With r2SCAN meta-GGA, we obtain for SnSm2CaC (P4/mmm, No. 123) a volume of 25.1 Å³/atom.
With r2SCAN+rVV10, we obtain for PbSb2F12 (P-1, No. 2) a volume of 13.2 Å³/atom.
As measured, PdSb (P63/mmc) has a volume of 20.10 Å³/atom (diffraction). Calculations on sudburyite (PdSb) (P63/mmc) with r2SCAN meta-GGA yield a volume of 20.6 Å³/atom.
Calculations on Bi2Pd2Pt7Te6 (R3m) with r2SCAN+rVV10 yield a volume of 22.4 Å³/atom.
With r2SCAN meta-GGA, we obtain for Y2Si4CN6 (P63, No. 173) a volume of 11.8 Å³/atom.
With DFT (PBE), we obtain for PbRhY (P-62m, No. 189) a volume of 22.2 Å³/atom.
In the lab, Na3ScBr6 (P-31c) shows a volume of 29.78 Å³/atom (diffraction). With r2SCAN+rVV10, we obtain for Na3ScBr6 (C2/m) a volume of 28.7 Å³/atom.
With HSE06 hybrid DFT, we obtain for Y2CF2 (P-3m1, No. 164) a volume of 14.7 Å³/atom.